Crystal & Symmetry & Case & Theory & ΔEf [eV/atom] & experiment \\
\hline
RbCrTe & P4/nmm & - & r²SCAN+rVV10 & -0.60 & - \\
LuAP & No. 15 & - & HSE06 hybrid DFT & -3.39 & - \\
Ir2EuSi2 & No. 139 & - & r2SCAN meta-GGA & -1.05 & - \\
FeMnKP2 & No. 67 & - & r²SCAN+rVV10 & -0.59 & - \\
Ta2NbCl7 & I4/mmm & - & r²SCAN+rVV10 & -1.53 & - \\
RaBa3Nb2O9 & P321 & - & r2SCAN meta-GGA & -3.10 & - \\
beta-Pd3Mg & - & - & r2SCAN meta-GGA & -0.46 & - \\
Ni4KF12 & No. 146 & - & r²SCAN+U & -2.12 & - \\
Al8Ni4Zr & No. 139 & - & r2SCAN meta-GGA & -0.61 & - \\
Ag4BaCs & No. 191 & NSP calculation & r2SCAN meta-GGA & -0.10 & - \\
barium trisulfide & No. 113 & - & GGA-PBE & -1.09 & - \\
TiKF5 & No. 194 & - & GGA-PBE & -3.29 & - \\
CoNaK2I6 & No. 225 & NSP calculation & r2SCAN meta-GGA & -0.93 & - \\
Zn(N3)2 & C2 & - & r2SCAN meta-GGA & 0.40 & Zn(N3)2 (phase not stated): formation enthalpy 52 kcal/mol (298.15 K) \\
SmLaAsTe & No. 11 & - & GGA-PBE & -1.59 & - \\
cesium metaphosphate & No. 62 & - & r2SCAN meta-GGA & -2.44 & CsPO3 (phase not stated): formation enthalpy -296.7 kcal/mol (298 K) \\
Al3Zr5 & No. 139 & - & r2SCAN meta-GGA & -0.40 & Al3Zr5 (I4/mcm): formation enthalpy -384 kJ/mol (Knudsen effusion) \\
ScTiGe2 & Amm2 & - & r2SCAN meta-GGA & -0.73 & - \\
SnThCdBr8 & No. 82 & - & optB86b-vdW & -1.20 & - \\
CsInSn2Te6 & P1 & - & r2SCAN meta-GGA & -0.50 & - \\
beta-TeI & C2/m & - & optB86b-vdW & -0.06 & TeI (α, P-1): formation enthalpy -0.041 eV/atom (298.15 K, e.m.f.) \\
MnAu4 & I4/m & - & GGA-PBE & -0.07 & - \\
Tm2O3 & C2/m & - & r2SCAN meta-GGA & -3.96 & Tm2O3 (cubic, Ia-3): formation enthalpy -1888.7 kJ/mol, or -3.915 eV/atom (298 K) \\
La3CoO6 & Cmc21 & - & r²SCAN+U & -3.15 & - \\
CaBa2PoO6 & No. 148 & - & r²SCANh & -2.38 & - \\
brannerite-type MnV2O6 & C2/m & - & r2SCAN meta-GGA & -2.46 & formation enthalpy -477.9 kcal/mol (powder, 298.15 K, from the elements, solution calorimetry) \\
InSr2O3Br & No. 129 & - & r²SCAN+rVV10 & -2.54 & - \\
CuLi3S2 & No. 160 & - & r2SCAN meta-GGA & -1.17 & - \\
rhombohedral Sn2K2O3 & - & - & GGA-PBE & -1.43 & - \\
metastudtite (UO2(O2)·2H2O) & - & - & r²SCAN+rVV10 & -1.73 & formation enthalpy -436 kcal/mol for UO4(H2O)2 (orthorhombic) \\
Pt7DyCa2P3 & No. 119 & - & r2SCAN meta-GGA & -1.15 & - \\
Sn4TcSc & No. 140 & - & r2SCAN meta-GGA & -0.30 & - \\